Calculated properties

At the WC level, iridium monoboride [P4/nmm] shows a calculated energy gap of 0.00 eV.
At the MACE-MPA-0 (machine-learned potential) level, NbVW [P3m1] shows a formation energy of -0.01 eV/atom.
According to PET-OMAD-S (machine-learned potential), Ge₄PbSn [P3m1] has a C44 of 19.62 GPa, a Poisson's ratio (Voigt–Reuss–Hill average) of 0.300, a longitudinal wave velocity of the polycrystalline aggregate of 3.550 km/s, an aggregate shear-wave velocity VS of 1.897 km/s and a θD from the mean sound velocity of 208.7 K.
According to PBEsol, NbW [Fd3̄m] (under uniaxial strain of -3% in the [001] direction) has a cell volume per atom of 16.2 Å³ per atom.
According to PBEsol, AgS₂Y [P4̄2₁m] (remark: doubtful) has an average ε∞ of 8.256, a Tr(κL)/3 at 300 K of 2.329 W/m·K, a basal-plane (⊥ c) lattice thermal conductivity at T = 300 K of 2.397 W/m·K, a phonon thermal conductivity along the c-axis at 300 K of 2.194 W/m·K, an average lattice thermal conductivity of the isotopically pure crystal at 300 K of 2.335 W/m·K and a long-wavelength index of refraction (isotropic average) of 2.873.
At the MACE-MPA-0 (machine-learned potential) level, Mo₂PtTi [F4̄3m] shows a Voigt–Reuss–Hill shear modulus of 37.15 GPa, a VRH-averaged elastic modulus E of 105.8 GPa, a C11 of 259.5 GPa, a C12 of 221.0 GPa, a C44 of 57.55 GPa and a Poisson's ratio (Voigt–Reuss–Hill average) of 0.425.
At the r2SCAN level, InKMoO₈W [P3m1] shows a density of 4.373 g/cm³, an average nearest-neighbor distance of 1.882 angstrom, a unit-cell edge length a of 5.844 angstrom, a unit cell dimension c of 7.210 angstrom, an avg. distance from Mo to its 4 NNs of 1.765 angstrom and an avg. distance from W to its 4 NNs of 1.775 angstrom.
At the optPBE-vdW level, barium hexafluorogermanate [R3̄] shows a θD from the mean sound velocity of 195.5 K.
At the HSE06 level, ordered Sn₀.₅Ge₁.₅O₃ [R3] (at 1 GPa) shows a calculated energy gap of 3.82 eV.
According to r2SCAN, LiScAlBiO6 [R3] (+3% uniaxial strain along [1-100], other dimensions held) has an average nearest-neighbor distance of 1.983 angstrom, a minimum first-shell coordination distance d_min of Al of 1.911 angstrom and a maximum distance from Al to its first-shell neighbors of 1.984 angstrom.
According to PET-MAD-S 1.6 (machine-learned potential), Zr2CoSi2 [C2/m] (+1.6% uniaxial strain along [010], other dimensions held) (remark: without LO-TO splitting) has an ω_max(Γ) of 396 1/cm.
According to r2SCAN+SOC, Cu₃Sn [I4/mmm] (fixed Cu₃Ge cell) has a density of electronic states g(E) within roughly 0.2 eV on either side of the Fermi level of 0.193 states/eV per atom and a ⟨vF⟩ of 11.22 10⁵ m/s.
According to rSCAN, AlGa₂N₄Sc [Amm2] has a calculated minimum direct band gap of 3.188 eV.
According to PBEsol, Ag₄GaIn₃O₈ [P3̄m1] has a calculated energy gap of 0.30 eV.
At the MACE-MPA-0 (machine-learned potential) level, ordered In₀.₈Al₀.₂As [I4̄] shows a bulk modulus B of 57 GPa.
According to PBEsol, STeTl [P1] (remark: doubtful) has a static dielectric constant of 60.9.
At the PBEsol level, Mo₃Ti [Immm] shows a density of electronic states g(E) within roughly 0.4 eV on either side of the Fermi level of 0.685 states/eV per atom.
At the PET-OMAD-S (machine-learned potential) level, B₂NP [P3m1] (+3% (101̄0) biaxial strain) shows an elastic strain energy of 25.26 meV atom⁻¹ and a mean in-plane stress (negative in compression) of 14.47 GPa.
According to HSE06, CdInKMgS₂Se₂ [C2] has a cell volume per atom of 28.6 Å³ per atom.
According to HSE06, ruthenium sesquioxide [C2/c] (remark: doubtful: it includes the strain energy of another functional's geometry) has a formation energy of -0.81 eV/atom.
At the SevenNet-l3i5 (machine-learned potential) level, CdMg₃Se₃Te [R3m] shows a formation energy of -1.00 eV/atom.
At the PBEsol+SOC level, GaLaMn [P4/nmm] (remark: not the ground state) shows a density of electronic states g(E) within roughly 0.2 eV on either side of the Fermi level of 0.926 states/eV per atom, a maximum local spin moment of 2.543 μ_B and a maximum absolute m_orb over all atomic sites of 0.004 μ_B.
According to PET-OMat-S+D3(BJ) (machine-learned potential), MgZn3S3Se [R3m] has a cell volume per atom of 20.9 Å³ per atom.
At the HSE06 level, Ag₂BLi₆ [Fm3̄m] shows a density of electronic states g(E) within roughly 0.2 eV on either side of the Fermi level of 0.368 states/eV per atom.
According to AM05, tellurium [Pm3̄m] (at 3 GPa) has a calculated energy gap of 0.00 eV. Measurements on Te (P3121) at ambient pressure find a band gap of 0.32 eV (300 K, direct).
According to PET-MAD-S 1.6 (machine-learned potential), AsGa₇P₆ [R3m] has a formation energy of -0.51 eV/atom.
According to vdW-DF2, LiMgO₄V [Cmcm] has a cell volume per atom of 11.3 Å³ per atom. In the lab, it shows a volume of 10.80 Å³/atom (293 K, diffraction).
According to HISS, dititanium nitride [Cmcm] has a density of electronic states g(E) within roughly 0.2 eV on either side of the Fermi level of 0.328 states/eV per atom.
At the PBEsol level, spinel Al₂MgSe₄ shows a softest optical mode frequency at q = 0 (negative if unstable) of 81.89 1/cm, an average ε∞ of 6.954, a long-wavelength index of refraction (isotropic average) of 2.637 and a birefringence n∥ − n⊥ relative to the optic axis of 0.000.
According to HISS, CrO₂Sn [P6₃/mmc] (+1.5% (112̄0) biaxial strain) has a calculated energy gap of 0.00 eV.
At the BEEF-vdW level, Au₂RhSc [P4/mmm] shows a cell volume per atom of 17.3 Å³ per atom.
According to r2SCAN+SOC, AgInSn [P2/m] has a cell volume per atom of 23.1 Å³ per atom.